Computed values

| compound | space group | system | experimental value | functional | remark | result |
|---|---|---|---|---|---|---|
| GaAuTe₂ | I-42d | - | - | TPSS | - | calculated band gap 0.0 eV |
| Sr2NbN3 | C2/c | +2% biaxial strain in the (001) plane, other dimensions held | - | r2SCAN meta-GGA | - | E(ε) − E(0) 7.306 meV atom⁻¹; mean in-plane stress σ∥ (positive = tensile) 3.350 GPa |
| C52H62Si2 | P-1 | - | volume 9.34 Å³/atom (123 K, diffraction) | MACE-MPA-0+D3(BJ) (machine-learned potential) | - | volume per atom 10 Å^3/atom |
| Al₃PtTi₂ | P6₃/mmc | under biaxial strain of +2% in the (0001) plane | - | r2SCAN meta-GGA | - | electronic DOS in a window of about ±0.4 eV centered on the Fermi energy 0.470 states/eV per atom; electron spin polarization in an energy window around EF -14.61 %; maximum local spin moment 1.065 μ_B |
| YIn4 | P21/m | - | - | PBEsol+SOC | - | electronic DOS in a window of about ±0.2 eV centered on the Fermi energy 0.418 states/eV per atom |
| CoIrZrMg | F-43m | - | - | r2SCAN meta-GGA | - | unit-cell edge length a 6.277 Å; crystal density 9.846 g/cm^3; mean distance to the closest neighbouring atom 2.718 Å |
| rhombohedral MoLu₆O₁₂ | - | - | - | r2SCAN meta-GGA | - | ΔEf -3.5 eV atom⁻¹ |
| Ni₂PdFe₂Mn | P4mm | - | - | MACE-MPA-0 (machine-learned potential) | - | lowest zone-center optical phonon frequency (negative if imaginary) 85.44 cm-1 |
| AuLiSe | Cmcm | - | - | PET-MAD-S 1.6 (machine-learned potential) | - | polycrystalline shear modulus in the Voigt-Reuss-Hill approximation 7.66 GPa; VRH Young's modulus 20.83 GPa; Poisson's ratio (Hill) 0.359; longitudinal sound velocity vl (polycrystalline) 2.348 km s⁻¹; transverse acoustic velocity vT in polycrystalline form 1.101 km s⁻¹; Debye temperature from elastic wave velocities 126.6 K |
| Al₆CuCo₃ | P3m1 | - | - | r2SCAN meta-GGA | - | crystal density 4.916 g/cm^3; mean distance to the closest neighbouring atom 2.399 Å; unit-cell edge length a 4.007 Å; length of lattice vector c 9.772 Å; average distance from the Co site to its 11 nearest neighbors 2.523 Å |
| SnGe5SeTe5 | Pm | - | - | r2SCAN meta-GGA | doubtful | hole effective mass (harmonic mean over directions) 0.229 m₀ |
| gamma-elemental nitrogen | - | 2 GPa | - | HSE06+D3 | doubtful: two programs disagree under rVV10 | unit-cell edge length a 3.669 Å; distance from nitrogen to the closest atom in its first coordination shell 1.101 Å; largest N–ligand distance in the first coordination shell 1.101 Å; volumetric change -21.12 % |
| Cs₂HI | P4/mbm | under biaxial strain of +0.5% in the (001) plane | - | GGA-PBEsol | - | hole effective mass (harmonic mean over directions) 2.872 m₀; E(ε) − E(0) 0.103 meV atom⁻¹; mean in-plane stress σ∥ (positive = tensile) 0.114 GPa |
| Sn₂GeZnSe₄ | Pm | - | - | GAM | doubtful: it includes the strain energy of another functional's geometry | ΔEf -0.2 eV atom⁻¹ |
| ZnAu2Ga | P63/mmc | - | - | DFT-LDA | - | electronic DOS in a window of about ±0.2 eV centered on the Fermi energy 0.194 states/eV per atom |
| C₄Br₄S₃ | P-1 | 3 GPa | - | r2SCAN+D3(BJ) | - | electron effective mass 1.16 m₀ |